Calculated properties

| compound | symmetry | system | theory | remark | calculated energy gap [eV] | observed |
|---|---|---|---|---|---|---|
| ordered Ge0.5Si0.5O2 | I4_1/amd, tetragonal | - | PBEsol | - | 2.14 | - |
| zirconium titanium tin sulfide Zr2TiSnS8 | C2/c, monoclinic | - | PBEsol | - | 0.00 | - |
| ordered PtS0.75SeTe0.25 | Pm, monoclinic | +2% biaxial strain in the (001) plane | rev-vdW-DF2 | doubtful: the gap is so narrow that the bands may be crossed or inverted | 0.14 | - |
| ordered Mg0.5Zn0.5O | Pmn2_1, orthorhombic | +2% uniaxial strain along [010] | PBE+D3(BJ) | - | 1.80 | Mg0.5Zn0.5O (alloy): band gap 4.5 eV (film, metastable solid solution) |
| Hg-Bi compound HgBi3 | Pm-3m, cubic | - | PBE+SOC | - | 0.00 | - |
| Ru-Pd compound Ru4Pd | P-3m1, trigonal | - | LDA (VWN) | - | 0.00 | - |
| tin zinc oxide Sn5ZnO6 | Pmm2, orthorhombic | -2% uniaxial strain along [010] | PBE+D3 | doubtful: the gap is so narrow that the bands may be crossed or inverted | 0.08 | - |
| sphalerite ZnTe | - | - | GW (G0W0@PBEsol) | - | 1.92 | band gap 2.25 eV (zinc blende) |
| Y2GeSiO7 | Cm | +1% biaxial strain in the (010) plane, other dimensions held | HSE06@PBE | - | 6.05 | - |
| Nb-W compound Nb2W5 | C2/m, monoclinic | +2% uniaxial strain along [100], other dimensions held | PBEsol | - | 0.00 | - |
| lithium bismuth oxide LiBiO3 | R-3c, rhombohedral | at 4 GPa | HSE06+D3(BJ) | - | 1.88 | LiBiO3 (Pccn) at ambient pressure: optical gap 1.7 eV (diffuse reflectance) |
| Li-Mg compound Li7Mg | P-6m2, hexagonal | - | LDA | - | 0.00 | - |
| AlB3N4 | Pmm2, orthorhombic | - | PW91 | - | 2.98 | - |
| GeZnO2 | P-4m2, tetragonal | - | LDA | - | 0.00 | - |
| ordered PtSb0.5As0.5 | P-6m2, hexagonal | - | PW91 | - | 0.00 | - |
| Sn4SiGe5 | Imm2 | +3% uniaxial strain along [010], other dimensions held | r2SCAN | - | 0.00 | - |
| In3AlN4 | P-43m | on the lattice of Ga3AlN4 | mBJ | - | 2.15 | - |
| WMoS4 | - | sheet, on the lattice of WMoSe4 | r2SCAN | - | 0.86 | - |
| SnZrGe4Si2O16 | Cm, monoclinic | -2.4% uniaxial strain along [001] | HSE06@PBE | - | 4.14 | - |
| ordered Cd0.5Zn0.5Ga2O4 | F-43m, cubic | - | HSE06@PBE | - | 3.60 | - |
| Sn4Si4C5Ge3 | P3m1 | -1.2% biaxial strain in the (0001) plane | rev-vdW-DF2 | - | 0.00 | - |
| barium bismuth tantalum oxide Ba2BiTaO6 | C2/m, monoclinic | -1% biaxial strain in the (001) plane | PBEsol | - | 2.30 | Ba2BiTaO6 (R-3): band gap 3.2 eV (film, 40 nm, optical absorption) |
| strontium titanium tin oxide Sr2TiSnO6 | P4/mmm, tetragonal | - | r2SCAN | doubtful: the k-points may have missed a band edge, or a crossing of bands | 3.36 | - |
| tantalum selenide TaSe2 | - | 2D sheet, -3% uniaxial strain along a shortest lattice vector | PBEsol | - | 0.00 | - |